Computed values

According to PET-OMAD-S (machine-learned potential), MgZn2 (space group C2/c, no. 15) has a volume of 16.0 Å3/atom. Measurements on MgZn2 (P63/mmc) find a volume of 16.23 Å³/atom (diffraction).